Ag1 Cr3 O8 (space group C2/m) | HSE06 | calculated band gap E_g 2.30 eV
O2 Pb1 Rb2 (space group P-1) | G0W0 with spin-orbit coupling | calculated band gap E_g 3.47 eV
Zn(IO3)2·2H2O (space group P-1) | DD-r²SCANH with spin-orbit coupling | calculated band gap E_g 6.03 eV
Ba2 Nb2 O7 (space group Cmc21) | HSE06 | calculated band gap E_g 4.43 eV
Ba1 Cu1 S3 Y1 (space group Cmcm) | HSE06 | calculated band gap E_g 2.15 eV
Ga3 In1 Sb4 (space group P-43m), start: HSE06 | GW (G0W0@HSE06) | calculated band gap E_g 0.59 eV; vs measured: Ga0.75In0.25Sb (alloy, F-43m): band gap = 0.5 eV (polycrystal, 300 K, electrical and optical)
Mg3CdS4 (space group Pmn21) | HSE06 | calculated band gap E_g 3.88 eV
C3 In2 N6 (space group R-3c), start: r²SCAN | GW (G0W0@r²SCAN) | calculated band gap E_g 4.26 eV
Ca1 Lu2 O4 (space group Pnma) | HSE06 | calculated band gap E_g 5.32 eV
Al1 Cl8 Ta1 (space group Cmcm) | HSE06 | calculated band gap E_g 3.89 eV
O16 Re1 Si7 (space group P1) | HSE06 | calculated band gap E_g 2.31 eV
arsenopyrite iron arsenide sulfide | HSE06 | calculated band gap E_g 1.28 eV; vs measured: band gap = 0.78 eV
Ag1 Cu1 Ga1 In1 Te4 (space group I-4) | HSE06+D3 | calculated band gap E_g 1.27 eV
Cu1 Zr54 (space group P-3m1), no spin | r²SCAN | calculated band gap E_g 0.00 eV
Hf1 N32 Sr32 V7 (space group P1) | HSE06 | calculated band gap E_g 0.71 eV
Ga1 In3 Sb4 (space group P-43m) | HSE06 with spin-orbit coupling | calculated band gap E_g 0.15 eV
Cd1 I4 Mn1 (space group C2/m) | HSE06 | calculated band gap E_g 2.68 eV
Hg3 Mg1 Se4 (space group P-43m) | r²SCANh | calculated band gap E_g 0.76 eV
InAlP2 (space group P-4m2) | HSE06 | calculated band gap E_g 2.27 eV; vs measured: In0.5Al0.5P (zincblende random alloy, F-43m): smallest direct gap = 2.6 eV (film, low-temperature optical absorption)
As2 Ba1 O1 Ti2 (space group P4/mmm) | LDA | calculated band gap E_g 0.00 eV
Fe1 O6 Si2 Zn1 (space group C2/c) | HSE06 | calculated band gap E_g 2.87 eV
Cd1 Pb1 Pd3 S2 (space group R-3m) | r²SCAN | calculated band gap E_g 0.00 eV
Hg1 Ho2 O4 (space group C2/m) | HSE06 (remark: 4f levels left out) | calculated band gap E_g 3.66 eV
Be1 Cu2 Ge1 Te4 (space group I-4) | HSE06 | calculated band gap E_g 0.67 eV